First-principles data

[DFT-PBEsol] trigonal ZnHg2SeTe2 in P3m1: bulk elastic modulus = 47 GPa
[r2SCAN+D3(BJ)] tetragonal LiAgCl2 in I-42d (remark: without LO-TO splitting): ω_max(Γ) = 373 cm^-1
[MACE-MPA-0 (machine-learned potential)] tetragonal BeZn4STe4 in I-4: bulk elastic modulus = 51 GPa
[DFT-r2SCAN] tetragonal K4Ca4BiAs3 in I4mm: ΔHf = -0.99 eV atom⁻¹
[SevenNet-0 (machine-learned potential)] La2PdCuGe2 in P-6m2: ΔHf = -0.83 eV atom⁻¹
[DD-r2SCANH] HgAg2SiS4 in I-42m: computed lowest direct bandgap = 1.700 eV
[optB86b-vdW] trigonal Mg3Cd2ZnS6 in P3m1 (remark: doubtful: it includes the strain energy of another functional's geometry): ΔHf = -1.16 eV atom⁻¹
[DFT-HSE06] tetragonal Sc2Au2CuZnAl2 in P-4m2: volume per atom = 16.6 Å³ per atom
[DFT-HSE06] tetragonal BaTiN2 in P4/nmm: computed lowest direct bandgap = 1.935 eV
[r2SCAN+rVV10] rhombohedral GeVTe3 in R-3: ΔHf = -0.31 eV atom⁻¹
[PET-OMat-S (machine-learned potential)] orthorhombic TiPdSi2 in Pmn2_1: softest optical mode frequency at q = 0 (negative if unstable) = 100.0 cm^-1
[PET-OMat-S (machine-learned potential)] A-lanthanum oxide, (10-10) in-plane biaxial strain of +2.4%: volume per atom = 16.9 Å³ per atom [measured: unstrained La2O3 (Ia-3): volume 18.62 Å³/atom (diffraction)]
[r2SCAN-L] β-WB in Cmcm, -1.2% uniaxial strain along [010]: electronic density of states near the Fermi level (within about 0.2 eV) = 0.390 states/eV per atom, average electron speed at the Fermi level = 6.685 10⁵ m/s, E_strain = 1.952 meV/atom, uniaxial stress (tension positive) = -4.829 GPa
[DFT-HSE06] orthorhombic Tl2H2I3Br in Fmm2, +1% biaxial strain in (001), no Poisson relaxation: computed lowest direct bandgap = 3.001 eV
[DFT-PBEsol] trigonal sodium hexafluorobismuthate in P312 (remark: doubtful): unit cell dimension a = 5.368 Å
[MS1] orthorhombic MoAl in Cmmm, same cell size and shape as NbAl: computed band-gap energy = 0.00 eV
[PET-OMat-S (machine-learned potential)] cubic Mn2OsSn in F-43m: volume per atom = 15.0 Å³ per atom
[DFT-PBEsol] ZrSi3C4 in P-4m2: softest optical mode frequency at q = 0 (negative if unstable) = 125.3 cm^-1
[PBEsol+SOC] monoclinic Fe2Ga2Ge in C2/m (remark: not the ground state): magnetization M = 0.64 μ_B/atom
[DFT-HSE06] Cd3SnS4 in I-42m, on the lattice of Cd3SnSe4: computed band-gap energy = 1.90 eV
[DFT (LDA)] Sc2Mn3Ir in R-3m: electronic density of states near the Fermi level (within about 0.2 eV) = 1.286 states/eV per atom, maximum local spin moment = 0.002 μ_B
[N12] high-pressure δ-vanadium pentoxide, applied [001]–[010] shear of +1.5%: E_strain = 0.239 meV/atom, σ_shear = 0.491 GPa
[vdW-DF3-opt1] trigonal CdPbSeTe in P3m1, under 4.5 GPa pressure (remark: doubtful: the gap is so narrow that the bands may be crossed or inverted): computed band-gap energy = 0.04 eV
[DFT-r2SCAN] cubic copper selenophosphate in P-43m, (001) in-plane biaxial strain of +0.5%: electronic density of states near the Fermi level (within about 0.2 eV) = 0.327 states/eV per atom, E_strain = 0.251 meV/atom, average in-plane stress (tensile positive) = 0.367 GPa
[DFT-r2SCAN] cotunnite-type calcium hydride in Pnma: unit cell dimension a = 5.895 Å, b = 3.558 Å, c lattice constant = 6.772 Å, density ρ = 1.968 g/cm3, average nearest-neighbor distance ⟨dNN⟩ = 2.290 Å [measured: a = 5.97, b = 3.602, c = 6.834 Å (150 K, diffraction, on the paper's own axes), density 1.9 g/cm³ (orthorhombic, calculated from unit cell)]
[SevenNet-0 (machine-learned potential)] Zr2PdH2 in I4/mmm: softest optical mode frequency at q = 0 (negative if unstable) = 77.11 cm^-1
[DFT-PBEsol] tetragonal AgCuIn2S4 in I-42m: Hill shear modulus = 21.23 GPa, isotropic Young's modulus in the Voigt–Reuss–Hill (VRH) scheme = 57.85 GPa, elastic stiffness coefficient c11 = 87.65 GPa, elastic stiffness coefficient c12 = 64.32 GPa, elastic stiffness coefficient c13 = 60.91 GPa, elastic stiffness coefficient c33 = 84.55 GPa
[DFT-PBEsol] tetragonal ScHf2Rh3 in P4/mmm: electronic density of states near the Fermi level (within about 0.2 eV) = 0.758 states/eV per atom, intraband plasma frequency ωp (isotropic average) = 5.521 eV, Drude plasma frequency for light polarized in the basal plane = 5.113 eV, c-axis unscreened plasma energy = 6.259 eV, direction-averaged ρλ = 8.803 10⁻¹⁶ Ω m², in-plane ρλ product = 9.404 10⁻¹⁶ Ω m²
[DFT-PBEsol] hexagonal Ta2VN3 in P6_3/mmc: volume per atom = 9.9 Å³ per atom
[DFT-r2SCAN] rhombohedral Na2SnTeO6 in R3, -2% [0001] uniaxial strain: mean transverse normal strain = 0.200 %
[LAK] monoclinic Mg3ZnCd2Cl6 in C2/m (remark: doubtful: it includes the strain energy of another functional's geometry): energy of mixing ΔE_mix (reference states: MgCdCl2 and MgZnCl2, both in space group R-3m) = -0.349 meV/atom
[DFT-PBEsol] Cs6OS2 in P-3m1 (remark: doubtful): orientationally averaged effective hole mass (harmonic average) = 1.639 mₑ